First-principles data

crystal	space group	case	theory	remark	computed band gap [eV]	expt.
wurtzite gallium arsenide	#186	+1.5% biaxial strain in the (0001) plane	PBEsol+D3	-	0.39	unstrained GaAs (phase not stated): band gap = 1.42 eV (298 K, direct, intrinsic)
Na₂CuF₄	#14	-0.75% biaxial strain in the (100) plane	PBEsol	-	0.87	-
SnSi7	I-42m	-	LDA	-	0.35	-
ZrGe3O8	C222	-1% biaxial strain in the (100) plane	HSE06@PBE	-	4.34	-
21R-silicon carbide	#160	+2% biaxial strain in the (0001) plane	GFN1-xTB (tight binding)	-	2.15	unstrained SiC (21R, R3m): band gap = 2.86 eV (exciton energy gap, at 4.2 or 6 K)
AlB₂N₃	#38	-	HSE06@PBE	-	4.48	-
BAlN2	P-4m2	-1.5% biaxial strain in the (001) plane, other dimensions held	PBE+D3(BJ)	-	3.14	-
SnSi₁₁	#8	-	PBEsol	doubtful: the gap is so narrow that the bands may be crossed or inverted	0.06	-
GaN₅O₁₄	#82	at 1.5 GPa	r2SCAN+D3(BJ)	-	2.23	-
ordered CuAl₀.₅Ga₀.₅S₂	#82	-1% biaxial strain in the (001) plane	LDA	-	0.98	-
ZnIn₂PbO₆	#187	-	HSEsol	-	0.00	-
VGeSi	#43	+0.75% uniaxial strain along [100]	LDA (VWN)	-	0.00	-
Ag4VO4	I-4	+0.5% biaxial strain in the (100) plane	PBE	-	0.00	-
Sr2GaNbO6	P4/mmm	+3.6% shear strain between [100] and [001]	HSE06@PBE	-	2.84	unstrained Sr2GaNbO6 (I4/m): band gap = 3.8 eV (powder, diffuse reflectance)
W3MoTe8	P-6m2	-	rev-vdW-DF2	-	0.75	-
ordered Sn₀.₂₅Si₀.₇₅	#160	-	PBEsol0	-	1.20	-
SnPtS₄	#164	-	HSE06	-	1.27	-
CdMnTe₂	#8	-	PBE	-	1.10	CdMnTe2 (alloy, F-43m): band gap = 2.2 eV (293 K, optical absorption edge)
tetragonal copper cadmium germanium selenide	-	-3.6% biaxial strain in the (001) plane, other dimensions held	PBEsol	-	0.00	unstrained Cu2CdGeSe4 (α, stannite type, I-42m): band gap = 1.29 eV
fluorite TiO2	Fm-3m	-	LDA (VWN)	-	1.04	TiO2 (anatase, I41/amd): band gap = 3.27 eV (powder, UV-Vis diffuse reflectance)
IrMn	#221	-	PBEsol	-	0.00	-
HfGeTa₂O₈	#25	-	r2SCAN+rVV10	-	1.07	-
ordered InAs₀.₅Sb₀.₅	#156	-1.5% uniaxial strain along [0001]	HSE03	-	0.00	InAs0.5Sb0.5 (alloy, zinc blende, F-43m): band gap = 0.11 eV (film, 5 K, magneto-infrared transmission)
Ag₂ScAlO₄	#164	-	HSE06	-	2.92	-
LaSrAlTiO₆	#216	-	HSE06	-	4.49	-
Li2AuGa	F-43m	-	r2SCAN+rVV10	-	0.00	-
SnSi4C5	I-4m2	-1.5% biaxial strain in the (001) plane	PBE0	-	2.50	-
CuGeSb₂Te₅	#156	-	vdW-DF-C09	-	0.00	-
PdPbBi	#107	+1% biaxial strain in the (001) plane	PBE+D3(BJ)	-	0.00	-
ordered W₀.₅Mo₀.₅SSe	#187	-	HSE06@PBE	-	1.26	W0.5Mo0.5SSe (alloy, P63/mmc): optical gap = 1.74 eV (nanostructure, UV-Vis absorbance)
BiAlO₃	#167	at 2 GPa	PBEsol	-	2.48	-
kyawthuite (bismuth antimonate)	#15	+1.2% shear strain between [010] and [001]	HSE06@PBE	-	4.12	-